Computed values

Task: estimate the GGA-PBE result for substitutional titanium on the zirconium site in AuBe5-type Ni<sub>5</sub>Zr [F-43m, #216] (substituted fraction x = 1/4).
Answer: lattice constant a 6.671 Å, mean distance from the doped site to its 16 nearest neighbours 2.762 Å and change in volume per atom -1.472 %

Q: What does r²SCAN give for platinum on a lattice site (site 2 of 2) in 4H-silver [P6<sub>3</sub>/mmc, #194] (doped with 6.25% platinum) (remark: doubtful)?
A: The density of states within about 0.4 eV of the Fermi level is 0.281 states/eV per atom.

Q: What does GGA-PBE give for the (110) surface of Li2ZnGe [F-43m] (10.8 Å film)?
A: The density of states within about 0.2 eV of the Fermi level is 0.152 states/eV per atom.

Task: estimate the PET-OMat-S (machine-learned potential) result for monoclinic Zn₂Cd₂SSeTe₂ [Pm, monoclinic].
Answer: energy of formation -0.53 eV/atom

Task: estimate the GLLB-SC result for the (001) cubic tin disulfide surface [Fd-3m, #227] (5.2 Å thin film).
Answer: computed smallest direct gap 2.689 eV
Experiment gives bulk SnS2 (CdI2 type (C6), P-3m1) a smallest direct gap of 2.88 eV (direct transition, optical absorption).

Q: What does DFT-LDA give for the (100) orthorhombic AgCa surface [Cmcm, #63] (8.1 Å thin film)?
A: The work function is 2.41 eV.

Q: What does GGA-PBEsol give for GaAlO3 [Cm]?
A: The energy of formation is -2.57 eV/atom.

Task: estimate the MACE-MPA-0+D3(BJ) (machine-learned potential) result for the (11-20) rhombohedral AsP surface [R3m, #160] (10.9 Å thin film).
Answer: surface energy 0.77 J/m2

Q: What does GGA-PBEsol give for ilmenite-type lithium tantalate?
A: The volume is 11.1 Å³/atom.
When LiTaO3 (R3c) is measured, the volume is 10.56 Å³/atom (diffraction).

Task: estimate the revPBE result for the (10-10) hexagonal cadmium sulfide surface [P6<sub>3</sub>/mmc, #194] (9.9 Å thin film) (remark: doubtful: it includes the strain energy of another functional's geometry).
Answer: surface energy 0.28 J/m2

Task: estimate the GGA-PBE result for substitutional molybdenum on the titanium site in monoclinic Au<sub>4</sub>Ti [C2/m, #12] (substituted fraction x = 1/6).
Answer: substitution energy 2.80 eV

Task: estimate the GGA-PBEsol result for the neutral oxygen vacancy (site 1 of 4) in monoclinic hafnium titanate [P2<sub>1</sub>, #4] (calculated in a cell of 24 atoms).
Answer: mean outward shift of the defect site's first shell of neighbours 0.032 Å and largest shift of a host atom 0.140 Å

Q: What does Stillinger-Weber (force field) give for trigonal Cd<sub>2</sub>HgSeTe<sub>2</sub> [P3m1, #156]?
A: The lowest optical phonon at the zone centre (negative if imaginary) is 38.76 cm⁻¹.

Task: estimate the GGA-PBEsol result for the (010) monoclinic Al<sub>2</sub>GaInN<sub>4</sub> surface [Cm, #8] (6.5 Å thin film).
Answer: surface energy 1.83 J/m2

Q: What does HSE give for neutral hydrogen in an interstitial position in tetragonal GeHfO<sub>8</sub>TiZr [I-4, #82] (calculated in a cell of 24 atoms)?
A: The computed widest gap near the Fermi level is 3.598 eV, the computed gap between filled and empty levels is 0.240 eV, the net spin moment of the cell is 0.999 μB and the largest spin moment on one atom is 0.823 μB.

Task: estimate the PET-OMAD-S (machine-learned potential) result for substitutional chlorine on the sulfur site in pyrite-type copper disulfide (substituted fraction x = 1/16).
Answer: substitution energy 0.51 eV